{"formula": "alpha-tungsten trioxide", "sg": "P4/ncc, #130", "case": "-1.5% uniaxial strain parallel to [110]", "xc": "GGA-PBEsol", "E(ε) − E(0) [meV atom⁻¹]": 2.435, "σ (uniaxial, tension positive) [GPa]": -3.458}
{"formula": "sodium thiophosphate", "sg": "P-42_1c, #114", "case": "at a pressure of 3 GPa", "xc": "GGA-PBEsol", "cell volume per atom [Å³ per atom]": 19, "experiment": "Na3PS4 (P-421c) at ambient pressure: volume 21.44 Å³/atom (300 K, diffraction)"}
{"formula": "NbWS4", "sg": "P-6m2", "xc": "GFN1-xTB (tight binding)", "density of states within about 0.2 eV of the Fermi energy [states/eV per atom]": 0.739}
{"formula": "NiAuAg6In4", "sg": "Cm, #8", "case": "+1% equibiaxial strain in (010)", "xc": "r²SCAN", "cell volume per atom [Å³ per atom]": 18}
{"formula": "ScAl2BN4", "sg": "Cm, #8", "case": "at the lattice parameters of GaAl2BN4", "xc": "optB88-vdW", "remark": "doubtful", "reciprocal of the direction-averaged inverse hole effective mass [mₑ]": 0.948}
{"formula": "H2Sb2HfO6", "sg": "P-3m1, #164", "case": "at a pressure of 1.5 GPa", "xc": "HSE06@PBE", "calculated band gap [eV]": 4.8}
{"formula": "NbVO4", "sg": "Cmmm, #65", "case": "+1.5% uniaxial strain parallel to [001]", "xc": "HSE", "magnetization M [μB per atom]": 0.3}
{"formula": "In2GaP2As", "sg": "P3m1", "xc": "GGA-PBEsol", "heat of formation [eV/atom]": -0.2}
{"formula": "ThCo2", "sg": "P6/mmm, #191", "xc": "r²SCAN", "remark": "doubtful: a missing or small moment may come from starting with too little spin, or none", "heat of formation [eV/atom]": 0.0}
{"formula": "CuBiS2", "sg": "Amm2, #38", "xc": "revPBE+D3(BJ)", "density of states within about 0.2 eV of the Fermi energy [states/eV per atom]": 0.255, "average electron speed at the Fermi level [10⁵ m/s]": 4.371}
{"formula": "SmCo2Ge2", "sg": "I4/mmm, #139", "case": "-1.6% equibiaxial strain in (001)", "xc": "GGA-PBEsol", "strain along the (001) plane normal [%]": 1.710}
{"formula": "TiPtAl2", "sg": "Pmn2_1, #31", "xc": "GGA-PBEsol", "cell volume per atom [Å³ per atom]": 15}
{"formula": "FeNiB2", "sg": "Pmn2_1, #31", "xc": "WC", "remark": "doubtful", "density of states within about 0.2 eV of the Fermi energy [states/eV per atom]": 0.361}
{"formula": "manganese titanate-I", "xc": "GGA-PBEsol", "remark": "not the ground state", "maximum spin magnetic moment on a single atom [μ_B]": 4.297, "experiment": "ordered moment 4.6 μB (for Mn, neutron diffraction)"}
{"formula": "ordered Sn0.5Ge0.25Si0.25O2", "sg": "I-4, #82", "xc": "MACE-MPA-0 (machine-learned potential)", "bulk elastic modulus [GPa]": 191}
{"formula": "GaAlP2", "sg": "P-4m2", "xc": "GGA-PBE", "remark": "doubtful", "CBM effective mass [mₑ]": 0.40}
{"formula": "InAlO3", "sg": "R32, #155", "case": "at the lattice parameters of InGaO3", "xc": "HSE", "calculated minimum vertical band gap [eV]": 4.012}
{"formula": "PtNi3GeSi3", "sg": "Pm, #6", "case": "+1% equibiaxial strain in (010)", "xc": "GGA-PBE", "maximum first-shell Pt–neighbour separation r_max [Å]": 2.879, "strain along the (010) plane normal [%]": -1.225}
{"formula": "SnSi4C3Ge2", "sg": "R3m, #160", "case": "at a pressure of 8 GPa", "xc": "WC", "density of states within about 0.2 eV of the Fermi energy [states/eV per atom]": 0.133}
{"formula": "Sc2In3GaN6", "sg": "Cm, #8", "case": "+2.4% equibiaxial strain in (001)", "xc": "GGA-PBEsol", "E(ε) − E(0) [meV atom⁻¹]": 12.80, "average in-plane stress (σxx + σyy)/2 (tensile > 0) [GPa]": 6.979}
{"formula": "Zr8C3N5", "sg": "C2/m, #12", "case": "C2/m-type order, 54% pairs of dissimilar atoms", "xc": "RPBE", "calculated band gap [eV]": 0.0}
{"formula": "TiGeSi", "sg": "F222, #22", "case": "-1% equibiaxial strain in (001)", "xc": "GGA-PBEsol", "cell volume per atom [Å³ per atom]": 14}
{"formula": "stannite copper nickel tin sulfide", "xc": "GGA-PBE", "magnetization M [μB per atom]": 0.1}
{"formula": "cubic Mn7CdO12", "xc": "PBE+U", "calculated E_CBM − E_VBM over the mesh k-points only (may exceed the true Eg, taken as 0 if below 0.1 eV) [eV]": 0.00}